Simulation summary

According to DFT-PBEsol, Ru2CoNiAl4 [P4mm] has a mean density of states in a window of roughly ±0.2 eV centred on E$_F$ of 0.593 states/eV per atom.

At the TPSS level, perovskite KNiF$_3$ ((001) biaxial strain, ε = -0.75%) shows a maximum local spin moment of 1.601 μB. As measured, unstrained KNiF3 (cubic, Pm-3m) has an ordered moment of 2.2 μB (for Ni, 4.2 K).

According to DFT-HSE06, Y2Al3Si2 [C2/m] has a mean density of states in a window of roughly ±0.2 eV centred on E$_F$ of 0.258 states/eV per atom.

According to DFT-HSE06, LiNbO3-type ZnSnO3 [R3c] (+1.5% biaxial strain in the (11-20) plane, other dimensions held) has an average electron effective mass of 0.22 mₑ.

At the r2SCAN+rVV10 level, MnGa$_2$Al$_6$ [P-62m, hexagonal] (+2% [0001] uniaxial strain, lateral dimensions fixed) (remark: doubtful) shows a mean density of states in a window of roughly ±0.2 eV centred on E$_F$ of 0.330 states/eV per atom.

At the DFT-r2SCAN level, Li$_2$TlAsS$_4$ [I-42m, tetragonal] ((100) biaxial strain, ε = +1.5%) shows a median optical excitation energy of 5.917 eV, a ΔE vs. the undeformed cell of 1.371 meV atom⁻¹ and a mean biaxial stress (tension positive) of 0.642 GPa.

At the TPSS level, Rb$_3$AgH$_4$ [Imm2, orthorhombic] shows an average electron effective mass of 0.83 mₑ.

According to r2SCAN+D3(BJ), MgSnN2 [R-3m] has an average electron effective mass of 0.20 mₑ.

According to DFT-r2SCAN, γ-Ti$_3$O$_5$ [C2/c, monoclinic] (-1.2% strain applied along the [100] axis) has a lattice constant a of 9.983 angstrom, a b of 5.059 angstrom, a unit-cell edge length c of 7.218 angstrom, a crystal density of 4.386 g/cm3, an average nearest-neighbor distance of 1.945 angstrom and a minimum first-shell coordination distance d$_{min}$ of Ti of 1.882 angstrom. In experiments on Ti3O5 (C2/c), a = 10.115, b = 5.074, c = 7.182 Å (on the paper's own axes). In experiments on unstrained Ti3O5 (γ, monoclinic, C2/c), the density is 4.35 g/cm³ (X-ray density).

According to DFT-PBEsol, Ba2YInAg2S2Se4 [C2/m] (+1.5% uniaxial strain along [100]) has a harmonic mean of the directional hole effective masses of 0.416 mₑ, a ΔE vs. the undeformed cell of 0.924 meV atom⁻¹ and a σ$_{uniaxial}$ (tensile > 0) of 0.806 GPa.

According to DFT-r2SCAN, rutile GeO$_2$ has a bulk elastic modulus of 255 GPa. In experiments on GeO2 (P42/mnm), the bulk modulus is 259 GPa (tetragonal).

According to DFT-r2SCAN, Cs$_3$VO$_2$S$_2$ [Imm2, orthorhombic] has a volume of 31.9 Å³/atom.

According to SevenNet-l3i5 (machine-learned potential), IrAlCoCu [P3m1, trigonal] has a C$_{44}$ of 49.20 GPa, a polycrystalline Poisson's ratio ν (Hill average) of 0.341, a longitudinal sound velocity v$_l$ (polycrystalline) of 5.052 km/s, a speed of sound (shear waves, polycrystal) of 2.482 km/s and a Debye temperature from elastic wave velocities of 352.7 K.

At the DFT-PBEsol level, Pb$_2$Sn$_3$O$_8$ [C2/m, monoclinic] shows an average electron effective mass of 0.39 mₑ.

According to DFT-PBEsol, Ti$_{10}$ON [P-1, triclinic] (+2% strain applied along the [001] axis) has a mean density of states in a window of roughly ±0.4 eV centred on E$_F$ of 0.897 states/eV per atom, a ΔE vs. the undeformed cell of 3.590 meV atom⁻¹ and a σ$_{uniaxial}$ (tensile > 0) of 3.789 GPa.

According to DFT (LDA), CI3F3Si [C2/m] has a theoretical VBM–CBM gap of 2.86 eV.